When PtS4Zr [P2/m, monoclinic] (ε_biax = -1.6% in the (100) plane) is calculated with PBE+D3(BJ), the average volume per atom is 19 Å³ per atom. When CNTi4 [I-4m2, tetragonal] (-2% [100] uniaxial strain) is calculated with PET-MAD-S 1.6 (machine-learned potential), the average volume per atom is 13 Å³ per atom. When high quartz (silicon(IV) oxide) (+1% [0001] uniaxial strain) is calculated with WC, the average volume per atom is 14 Å³ per atom. As measured, unstrained SiO2 (P6222) has a volume of 13.23 Å³/atom (diffraction). We ran r2SCAN+rVV10 on AlBSb2 [P3m1, trigonal] and found that its average volume per atom is 24 Å³ per atom. We ran LAK on BaO8SrW2 [I-4, tetragonal] and found that its average volume per atom is 16 Å³ per atom. We ran rev-vdW-DF2 on BInN2 [P3m1, trigonal] and found that its average volume per atom is 10 Å³ per atom. We ran PET-OMat-S (machine-learned potential) on AgAsBr4 [P2/m, monoclinic] (pressurized to 1 GPa) and found that its average volume per atom is 29 Å³ per atom. We ran DFT (PBE) on LaPd2Sb2 [P4/nmm, tetragonal] and found that its average volume per atom is 23 Å³ per atom. When In2GeSiO7 [Cm] (-1.5% biaxial strain in the (100) plane) is calculated with DFT (r2SCAN), the average volume per atom is 12 Å³ per atom. We ran DFT (PBE) on Co3Cu3V2 [C2/m, monoclinic] (-4.5% [001] uniaxial strain) and found that its average volume per atom is 11 Å³ per atom. We ran PBE+U on As4Au4EuP2 [C2/c, monoclinic] and found that its average volume per atom is 22 Å³ per atom. We ran DFT (PBEsol) on Sb [P63/mmc] and found that its average volume per atom is 26 Å³ per atom. When it is measured, the volume is 25.11 Å³/atom (diffraction). We ran rev-vdW-DF2 on Sn3S2Se [C2/m] (-2% uniaxial strain along [001]) and found that its average volume per atom is 25 Å³ per atom. When AlPS4 (aluminium thiophosphate) [I-4, tetragonal] is calculated with optB88-vdW, the average volume per atom is 22 Å³ per atom. When AlPS4 (P222) is measured, the volume is 23.99 Å³/atom (diffraction). We ran DFT-LDA on Cd2Hg2S3Se [P3m1, trigonal] (ε_biax = +1% in the (10-10) plane) and found that its average volume per atom is 25 Å³ per atom. When Sc (scandium) [Fm-3m, cubic] is calculated with DFT (PBE), the average volume per atom is 25 Å³ per atom. As measured, Sc (Fm-3m) has a volume of 23.41 Å³/atom (diffraction). We ran rVV10 on MoSe8V3 [P-6m2, hexagonal] and found that its average volume per atom is 21 Å³ per atom. When CsCl-type cobalt monoaluminide is calculated with DFT (r2SCAN), the average volume per atom is 11 Å³ per atom. When TiO2(B) [C2/m] (+1.5% biaxial strain in the (001) plane) is calculated with DFT-LDA, the average volume per atom is 12 Å³ per atom. Measurements on unstrained TiO2 (P42/mnm) find a volume of 10.38 Å³/atom (diffraction). When CaAgAs [P63/mmc] is calculated with DFT (PBEsol), the average volume per atom is 22 Å³ per atom. When CaAgAs (P-62m) is measured, the volume is 21.32 Å³/atom (diffraction). When AlLiNi4Se8 [F-43m, cubic] is calculated with DFT (r2SCAN), the average volume per atom is 19 Å³ per atom. When NaCl-type thorium monosulphide is calculated with MACE-MPA-0 (machine-learned potential), the average volume per atom is 23 Å³ per atom. When it is measured, the volume is 22.93 Å³/atom (diffraction). When GeHf5N8 [I-4, tetragonal] (ε_biax = -2% in the (001) plane) is calculated with PET-OMat-S (machine-learned potential), the average volume per atom is 15 Å³ per atom. When AuBr (aurous bromide) [Fm-3m, cubic] is calculated with MACE-MPA-0 (machine-learned potential), the average volume per atom is 25 Å³ per atom. As measured, AuBr (I41/amd) has a volume of 27.85 Å³/atom (diffraction). We ran rigid-ion Morse (force field) on MgO2Zn [P-6m2, hexagonal] (ε_biax = -1.5% in the (10-10) plane) and found that its average volume per atom is 11 Å³ per atom. We ran PET-OMat-S (machine-learned potential) on Al2In5N7 [C2, monoclinic] and found that its average volume per atom is 14 Å³ per atom. When YSc2InN4 [I4/mmm] (-0.8% uniaxial strain along [110]) is calculated with DFT (PBE), the average volume per atom is 13 Å³ per atom. We ran rigid-ion Morse (force field) on GeSiO4 [Imm2] (at 2.5 GPa) and found that its average volume per atom is 19 Å³ per atom. We ran CHGNet 0.3.0+D3(BJ) (machine-learned potential) on S4Se2Zr3 [P-1, triclinic] (ε_biax = +1% in the (001) plane) and found that its average volume per atom is 24 Å³ per atom. When NaLuS2 [R-3m] is calculated with DFT (PBE), the average volume per atom is 22 Å³ per atom. When NaLuS2 (R-3m) is measured, the volume is 21.49 Å³/atom (293 K, diffraction). We ran DFT (PBE) on GeO8Si3 [Immm, orthorhombic] and found that its average volume per atom is 8 Å³ per atom. We ran DFT (PBEsol) on Co3Fe [Pmm2, orthorhombic] (ε_biax = -0.5% in the (001) plane) and found that its average volume per atom is 11 Å³ per atom.